According to PBE, NiCr$_3$C$_4$ [#47] has an atomic volume of 9 Å^3/atom. At the PBE level, CuCr2O4 [Fd-3m] (-0.75% biaxial strain in the (111) plane) shows a highest spin moment of any atom of 2.635 Bohr magnetons, a strain energy of 1.120 meV atom⁻¹ and a mean in-plane stress σ$_∥$ (positive = tensile) of -2.049 GPa. In experiments on unstrained CuCr2O4 (Fddd), the ordered moment is 2.61 μB (for Cr, 2 K, neutron powder diffraction). According to r²SCAN, Ba$_2$RuNbO$_6$ [#123] (remark: doubtful) has an electron spin polarization in an energy window around E$_F$ of -72.83 %. At the PET-OMAD-S (machine-learned potential) level, MoGeSi [I4mm] (+1.5% uniaxial strain along [110]) shows an atomic volume of 14 Å^3/atom. According to PBE+U, Sb2TaVO8 [P-1] has a net magnetization of 0.0 Bohr magnetons per atom. According to r²SCAN, CrNb$_3$S$_6$ [#182] has a density of states within about 0.4 eV of the Fermi energy of 0.156 states/eV per atom, an electron spin polarization in an energy window around E$_F$ of 76.77 % and a highest spin moment of any atom of 2.663 Bohr magnetons. According to PBEsol, LaPt$_2$GeSi [#25] (+4.5% biaxial (100) strain at constant perpendicular cell length) has a density of states within about 0.2 eV of the Fermi energy of 0.566 states/eV per atom, a strain energy of 69.06 meV atom⁻¹ and a mean in-plane stress σ$_∥$ (positive = tensile) of 11.89 GPa. According to r²SCAN, KO3Cl [Pnma] (+4.5% shear strain between [001] and [100]) (remark: doubtful) has an electron effective mass of 3.61 m_e. At the r²SCAN level, ZrTiSi$_2$ [#31] shows a density of states within about 0.2 eV of the Fermi energy of 0.276 states/eV per atom. According to PBE, cubic SrSnO$_3$ (at p = 3 GPa) has an a-axis lattice constant of 4.084 Å, a D$_{calc}$ of 6.198 g/cm³, a mean nearest-neighbour distance of 2.211 Å and an average distance from the Sn site to its 6 nearest neighbors of 2.042 Å. When SrSnO3 (perovskite, Pnma) at ambient pressure is measured, the density is 6.434 g/cm³ (from unit-cell volume). At the PBEsol level, InScZnO$_4$ [#160] (biaxially strained by +0.8% in the (11$\bar{2}$0) plane) shows a lattice strain Δd/d$_0$ of the (11$\bar{2}$0) planes of -0.795 %. According to PBE, NiPt [P3m1] (spins alternating (11-20) planes) (remark: doubtful) has a density of states within about 0.4 eV of the Fermi energy of 1.804 states/eV per atom.